First-principles data

Q: What does DFT (PBEsol) give for Si2CGe (Cm) (+2% biaxial strain parallel to (010))?
A: The lattice parameter a is 12.85 angstrom, the unit cell dimension b is 3.385 angstrom, the lattice parameter c is 6.243 angstrom, the mass density is 3.805 g cm⁻³, the average nearest-neighbour interatomic distance is 2.054 angstrom and the shortest Ge–neighbor distance in the first coordination shell is 2.289 angstrom.

Task: estimate the DFT (PBEsol) result for Sr4Fe4O11 (Cmmm) (-1% uniaxial strain along [001]).
Answer: density of states within about 0.4 eV of the Fermi energy 0.389 states/eV per atom, spin polarisation near the Fermi level -31.14 %, largest on-site spin moment 2.751 μ_B, ΔE vs. the undeformed cell 0.881 meV atom⁻¹ and tension-positive uniaxial stress -2.403 GPa
In experiments on unstrained Sr4Fe4O11 (Cmmm), the ordered moment is 3.55 μB (for Fe, the largest, as the other Fe site stays paramagnetic).

Task: estimate the PBE+U result for Cr3PO7 (R3m).
Answer: lattice parameter a 8.081 angstrom and lattice parameter c 7.044 angstrom

Task: estimate the DFT (LDA) result for SnGe4S2Se3 (R3m).
Answer: enthalpy of formation -0.3 eV per atom

Q: What does MACE-MPA-0 (machine-learned potential) give for LiCaCu4 (Cmmm) (+0.5% biaxial strain in the (100) plane)?
A: The V/N is 16 A^3/atom.

Q: What does DFT (r2SCAN) give for an isolated sheet of Pt4Tl2Bi3I3?
A: The lattice parameter a is 7.929 angstrom, the unit cell dimension b is 14.39 angstrom, the average nearest-neighbour interatomic distance is 2.761 angstrom and the geometric thickness (center to center of the outermost atoms) is 3.435 angstrom.

Q: What does GFN1-xTB (tight binding) give for zinc-blende Si0.5Ge0.5 (F-43m) (-0.5% biaxial strain parallel to (001))?
A: The calculated lowest direct band-gap energy E_dir is 1.847 eV.

Task: estimate the EAM (force field) result for Fe2Co3Pt3 (P-4m2) (-2.4% [001] uniaxial strain).
Answer: ΔE vs. the undeformed cell 1.358 meV atom⁻¹ and tension-positive uniaxial stress -1.327 GPa

Q: What does PBE+D3(BJ) give for ordered CdI1.5Cl0.5 (R-3m)?
A: The εs is 10.

Q: What does DFT (PBE) give for Na3CuI4 (R-3m) (at 2 GPa)?
A: The volume change is -7.876 %.

Task: estimate the r2SCANh result for stannic oxide (P6_3/mmc).
Answer: calculated lowest direct band-gap energy E_dir 3.325 eV
In the lab, SnO2 (rutile, P42/mnm) shows a band gap of 3.8 eV (powder, UV-vis-NIR diffuse reflectance).

Q: What does MACE-MPA-0 (machine-learned potential) give for NaLiCu2Se2 (P4mm) (-3% [001] uniaxial strain)?
A: The ΔE vs. the undeformed cell is 0.905 meV atom⁻¹ and the tension-positive uniaxial stress is -0.405 GPa.

Task: estimate the revTPSS result for B1 indium(III) nitride (remark: doubtful).
Answer: density of states within about 0.2 eV of the Fermi energy 0.013 states/eV per atom

Q: What does DFT (PBE) give for Pb2F2ClBr (P4mm) (+1.5% uniaxial strain along [100])?
A: The harmonic mean of the directional hole effective masses is 1.302 m₀, the ΔE vs. the undeformed cell is 0.654 meV atom⁻¹ and the tension-positive uniaxial stress is 0.637 GPa.

Task: estimate the RPBE result for CoCu (Pmmn).
Answer: net spin moment 0.8 μ_B/atom

Task: estimate the DFT (PBEsol) result for WCo3 (Pmmm) (moments aligned ferromagnetically).
Answer: density of states within about 0.4 eV of the Fermi energy 1.113 states/eV per atom, spin polarisation near the Fermi level -23.59 % and largest on-site spin moment 1.323 μ_B